RPBE run on CoPd (R-3m), -0.5% uniaxial strain along [0001] finished: mean density of states in a window of roughly ±0.2 eV centred on E_F = 1.081 states/eV per atom, average Fermi velocity = 3.548 10⁵ m/s, spin polarization around the Fermi energy = -75.18 %, largest local magnetic moment (spin contribution) = 1.903 μ_B; vs observed: unstrained Co0.5Pd0.5 (alloy, Fm-3m): ordered moment = 1.97 μB (for Co, magnetic diffuse neutron scattering)
GGA-PBEsol run on TiSnO4 (P6_3, #173) (remark: doubtful) finished: computed minimum direct band gap = 3.952 eV
PBE0@PBE run on α-PbO2-type MgF2 finished: computed minimum direct band gap = 10.07 eV; vs observed: MgF2 (P42/mnm): band gap = 12.0 eV
GGA-PBEsol run on Zn5CdS6 (R3m, #160), -1% uniaxial strain along [0001] finished: hole effective mass (harmonic mean over directions) = 0.546 m_0, strain energy = 0.797 meV per atom, uniaxial normal stress (compression negative) = -1.143 GPa
PET-OMAD-S (machine-learned potential) run on InScN2 (Cm) (remark: without LO-TO splitting) finished: highest Γ-point phonon frequency = 602 cm-1
GGA-PBEsol run on hexagonal close-packed Rb finished: mean density of states in a window of roughly ±0.2 eV centred on E_F = 0.895 states/eV per atom, Hill shear modulus = 1.09 GPa, E_Hill = 2.92 GPa, c11 = 4.74 GPa, c12 = 2.84 GPa, c13 = 1.50 GPa; vs observed: Rb (bcc, Im-3m): shear modulus = 0.91 GPa (298 K, annealed), Young's modulus = 2.35 GPa
r²SCAN run on rock salt SnSb finished: atomic volume = 28.9 Å3/atom; vs observed: volume = 28.79 Å³/atom (diffraction)
GGA-PBEsol run on ordered Sn0.1Si0.4Ge0.5 (R3m, #160) finished: heat of formation = 0.05 eV/atom
HSE06@PBE run on Ge2N2O (Cmc2_1, #36) finished: computed minimum direct band gap = 4.122 eV
GGA-PBEsol run on BiInSe3, sheet, -1.6% biaxial strain in its plane finished: computed minimum direct band gap = 1.442 eV
PBE+D3 run on Mg2SiGeN4 (Pc, #7), +0.75% biaxial strain in the (010) plane finished: atomic volume = 11.6 Å3/atom
GGA-PBEsol run on GeSn3O8 (C2/m) finished: crystallographic density D_x = 6.713 g/cm^3, average nearest-neighbor distance = 1.969 Å, unit-cell parameter a = 9.311 Å, unit-cell parameter b = 6.277 Å, unit cell dimension c = 4.712 Å, lattice parameter β (conventional cell) = 90.22 °
GGA-PBE run on NiFe (Pm-3m, #221) finished: mean density of states in a window of roughly ±0.2 eV centred on E_F = 1.591 states/eV per atom, average Fermi velocity = 2.701 10⁵ m/s, spin polarization around the Fermi energy = -78.60 %, largest local magnetic moment (spin contribution) = 2.797 μ_B; vs observed: Fe0.5Ni0.5 (alloy, Fm-3m): ordered moment = 2.6 μB (for Fe, neutron diffraction and magnetometry)
PET-OMat-S (machine-learned potential) run on InAlAg2Te4 (I-4, #82) finished: atomic volume = 33.2 Å3/atom
PBE+D3(BJ) run on Cu2NCl (C2) finished: mean density of states in a window of roughly ±0.2 eV centred on E_F = 0.431 states/eV per atom, average Fermi velocity = 3.636 10⁵ m/s
GGA-PBE run on Sr3Cd (Fm-3m) finished: lowest q = 0 optical phonon frequency ν_opt (minus sign if imaginary) = 28.88 cm-1
r²SCAN+rVV10 run on polar orthorhombic ZrO2, -2% biaxial strain in the (001) plane finished: computed energy band gap = 4.39 eV; vs observed: unstrained ZrO2 (phase not stated): band gap = 5.6 eV (nominal reported gap)
AM05 run on Co6ZrGe4Si2 (P-6m2, #187) finished: atomic volume = 12.4 Å3/atom
PBE0@PBE run on SnMg4SiO8 (F-43m, #216) finished: computed energy band gap = 5.49 eV
rev-vdW-DF2 run on Sn6SSe5 (Amm2), -3% biaxial strain in the (001) plane finished: strain energy = 18.78 meV per atom, mean in-plane stress (negative in compression) = -3.943 GPa
GGA-PBEsol run on EuSrVO4 (I4mm), -1% uniaxial strain along [100] finished: largest local magnetic moment (spin contribution) = 6.417 μ_B, strain energy = 1.080 meV per atom, uniaxial normal stress (compression negative) = -2.566 GPa
GGA-PBE run on SnCu2BaSe4 (Ama2, #40) (remark: doubtful) finished: hole effective mass (harmonic mean over directions) = 1.250 m_0
r²SCAN run on bcc Fe (Im-3m) finished: net magnetization = 2.67 μ_B/atom; vs observed: saturation moment per atom = 2.22 μB (bulk)
GFN1-xTB (tight binding) run on PbSi2N4 (Pm, #6) finished: atomic volume = 12.7 Å3/atom
GGA-PBE run on AgAlO2 (R3m), at 3 GPa finished: hole effective mass (harmonic mean over directions) = 1.328 m_0
MS2 run on NiMnP (P-62m, #189) finished: net magnetization = 0.86 μ_B/atom
TPSS run on GeSi3O8 (C2) (remark: doubtful: it includes the strain energy of another functional's geometry) finished: heat of formation = -2.54 eV/atom
GGA-PBE run on As2Se3, 2D sheet, -1.2% uniaxial strain in its plane, at right angles to a shortest lattice vector finished: E_vac − E_CBM = 4.50 eV
DFT-LDA run on ZnSiN2 (R3m, #160) finished: atomic volume = 10.2 Å3/atom
PBE+D3 run on wurtzite HgTe, started as Cmc21 finished: energy difference ΔE with respect to the wurtzite phase = 0.00 meV per atom
GGA-PBEsol run on rock salt SnAs (Fm-3m, #225) finished: mean density of states in a window of roughly ±0.2 eV centred on E_F = 0.329 states/eV per atom, average Fermi velocity = 14.54 10⁵ m/s
GGA-PBE run on ilmenite-type NbNaO3 (R-3, #148), -1% uniaxial strain along [11-20] finished: unit-cell parameter a = 5.390 Å, unit cell dimension c = 15.90 Å, crystallographic density D_x = 4.112 g/cm^3, average nearest-neighbor distance = 1.994 Å, shortest O–neighbor distance in the first coordination shell = 1.894 Å, longest O bond length in the first coordination shell = 1.900 Å; vs observed: unstrained NbNaO3 (R-3): a = 5.343, c = 15.649 Å (time-of-flight powder neutron diffraction); unstrained NbNaO3 (natroniobite): density = 4.4 g/cm³ (natural mineral)